{"compound": "CsCl-type CoFe", "system": "-3% uniaxial strain along [110], other dimensions held", "method": "MEAM (force field)", "lowest zone-center optical phonon frequency (negative if imaginary) [cm⁻¹]": 281.3}
{"compound": "ordered Hf₀.₅Ti₀.₅N", "space_group": "P-6m2, no. 187", "method": "PET-MAD-S 1.6 (machine-learned potential)", "cell volume per atom [A^3/atom]": 11}
{"compound": "anatase-type ZrO₂", "system": "-0.75% uniaxial strain along [001]", "measured": "unstrained ZrO2 (monoclinic, P21/c): smallest direct gap = 5.3 eV (electron energy loss spectroscopy)", "method": "GW (G0W0 from PBEsol)", "calculated minimum direct band gap [eV]": 5.951}
{"compound": "Cd₆TeS₃Se₂", "space_group": "Cm, no. 8", "system": "-0.5% biaxial strain in the (001) plane", "method": "Stillinger-Weber (force field)", "energy relative to the unstrained structure [meV/atom]": 0.456, "average in-plane stress (tensile positive) [GPa]": -0.545}
{"compound": "Ga₆N₃P₂As", "space_group": "P3m1, no. 156", "system": "-2.4% biaxial strain in the (0001) plane", "method": "PBEsol", "electronic DOS in a window of about ±0.4 eV centered on the Fermi energy [states/eV per atom]": 0.102, "energy relative to the unstrained structure [meV/atom]": 13.09, "average in-plane stress (tensile positive) [GPa]": -5.593}
{"compound": "Cs2BaV4O12", "space_group": "P4/mmm", "method": "PBEsol", "ΔH_f [eV/atom]": -2.6}
{"compound": "zinc blende CdSe", "system": "+1.5% biaxial strain in the (111) plane", "measured": "unstrained CdSe (sphalerite, F-43m): band gap = 1.7 eV (300 K, direct)", "method": "PBEsol0", "calculated minimum direct band gap [eV]": 1.674}
{"compound": "InGa3N2Sb2", "space_group": "Cm", "method": "SCAN", "remark": "doubtful: it includes the strain energy of another functional's geometry", "ΔH_f [eV/atom]": 0.0}
{"compound": "CdS", "space_group": "P6₃mc, no. 186", "system": "on the lattice of CdSe", "measured": "unstrained CdS (P63mc): band gap = 2.42 eV (bulk)", "method": "HSE06", "calculated minimum direct band gap [eV]": 1.601}
{"compound": "MoP₂", "space_group": "C2/m, no. 12", "system": "+2% uniaxial strain along [010]", "method": "PBE", "electronic DOS in a window of about ±0.2 eV centered on the Fermi energy [states/eV per atom]": 0.259}
{"compound": "CdZn₂S₃", "space_group": "P3m1, no. 156", "system": "+1.6% biaxial strain in the (0001) plane", "method": "PBE", "calculated band gap E_g [eV]": 1.5}
{"compound": "Ti₄CN₃", "space_group": "C2/m, no. 12", "system": "+2% biaxial strain in the (010) plane", "method": "PBE", "electronic DOS in a window of about ±0.2 eV centered on the Fermi energy [states/eV per atom]": 0.391, "energy relative to the unstrained structure [meV/atom]": 13.44, "average in-plane stress (tensile positive) [GPa]": 10.79}
{"compound": "WHf₂SnS₈", "space_group": "C2/m, no. 12", "method": "PBEsol", "electronic DOS in a window of about ±0.4 eV centered on the Fermi energy [states/eV per atom]": 0.327}
{"compound": "LiNbCl₆", "space_group": "R-3, no. 148", "system": "-1.6% uniaxial strain along [0001]", "method": "PET-OMat-S (machine-learned potential)", "energy relative to the unstrained structure [meV/atom]": 0.505, "uniaxial stress σ (positive in tension) [GPa]": -0.396}
{"compound": "PbSi₄C₃Ge₂", "space_group": "R3m, no. 160", "system": "at 2 GPa", "method": "GFN1-xTB (tight binding)", "electronic DOS in a window of about ±0.2 eV centered on the Fermi energy [states/eV per atom]": 0.159}
{"compound": "In₂GaAlS₆", "space_group": "Cm, no. 8", "system": "+2% biaxial strain in the (010) plane", "method": "PBEsol", "lattice constant a [Å]": 13.29, "b-axis lattice constant [Å]": 3.636, "cell length c [Å]": 10.20, "calculated density [g/cm³]": 3.821, "average nearest-neighbor distance ⟨d_NN⟩ [Å]": 2.403, "min. In–1NN distance [Å]": 2.486}
{"compound": "ordered Sn₀.₁₂₅Ge₀.₂₅Si₀.₆₂₅", "space_group": "P3m1, no. 156", "method": "rev-vdW-DF2", "cell volume per atom [A^3/atom]": 23}
{"compound": "Er₂CuAl₃", "space_group": "R-3m, no. 166", "system": "-0.8% uniaxial strain along [0001]", "method": "LDA", "calculated band gap E_g [eV]": 0.0}
{"compound": "TiSnS₄", "space_group": "Imma, no. 74", "method": "PBEsol", "lattice constant a [Å]": 6.855, "b-axis lattice constant [Å]": 7.295, "cell length c [Å]": 10.15, "calculated density [g/cm³]": 3.858, "average nearest-neighbor distance ⟨d_NN⟩ [Å]": 2.455, "min. Sn–1NN distance [Å]": 2.542}
{"compound": "Mn₄HgPb", "space_group": "P-6m2, no. 187", "system": "-1.2% biaxial strain in the (10-10) plane", "method": "PBEsol", "electronic DOS in a window of about ±0.2 eV centered on the Fermi energy [states/eV per atom]": 0.912, "spin polarization around the Fermi energy [%]": 15.95, "maximum atom-resolved spin moment [μ_B]": 3.362, "average in-plane stress (tensile positive) [GPa]": -1.714}
{"compound": "ZrWMo₂N₄", "space_group": "P2/m, no. 10", "method": "PBEsol", "cell volume per atom [A^3/atom]": 10}
{"compound": "RbCoNb₂O₇", "space_group": "P2/c, no. 13", "method": "r2SCAN", "magnetic moment [μB/atom]": 0.0}
{"compound": "LiCuO2", "space_group": "R-3m", "method": "PBE", "remark": "not the ground state; doubtful: it includes the strain energy of another functional's geometry", "ΔH_f [eV/atom]": -1.0}
{"compound": "ordered Cd₀.₅Zn₀.₅O", "space_group": "P-6m2, no. 187", "method": "MS2", "electronic DOS in a window of about ±0.2 eV centered on the Fermi energy [states/eV per atom]": 0.020}
{"compound": "BaSrIrO₄", "space_group": "I4mm, no. 107", "system": "+1.5% shear strain between [110] and [001]", "method": "MACE-MPA-0 (machine-learned potential)", "energy relative to the unstrained structure [meV/atom]": 0.442, "shear stress τ [GPa]": 0.625}
{"compound": "TaC", "space_group": "P6₃mc, no. 186", "method": "PBEsol", "electronic DOS in a window of about ±0.4 eV centered on the Fermi energy [states/eV per atom]": 0.374}
{"compound": "ordered Ge₀.₂₅Si₀.₇₅", "space_group": "P2/m, no. 10", "method": "r2SCAN0", "calculated band gap E_g [eV]": 1.9}
{"compound": "Fe2CoCu", "space_group": "P2/m", "system": "+3.6% biaxial strain in the (001) plane, other dimensions held", "method": "LDA (VWN)", "magnetic moment [μB/atom]": 1.7}
{"compound": "L10 AgSbTe₂", "measured": "AgSbTe2 (Fm-3m): formation enthalpy = -44.5 kJ/mol (298 K, EMF)", "method": "PBEsol+D3(BJ)", "remark": "doubtful: it includes the strain energy of another functional's geometry", "ΔH_f [eV/atom]": 0.0}
{"compound": "HfO2", "space_group": "P42/nmc", "system": "-1% biaxial strain in the (001) plane", "measured": "unstrained HfO2 (phase not stated): band gap = 5.78 eV", "method": "HSE06@PBE", "calculated band gap E_g [eV]": 6.4}
{"compound": "PtAu₂", "space_group": "Cmcm, no. 63", "method": "LDA", "calculated band gap E_g [eV]": 0.0}
{"compound": "Mn₂FeNiP₂", "space_group": "Pmc2₁, no. 26", "method": "PBE", "magnetic moment [μB/atom]": 1.0}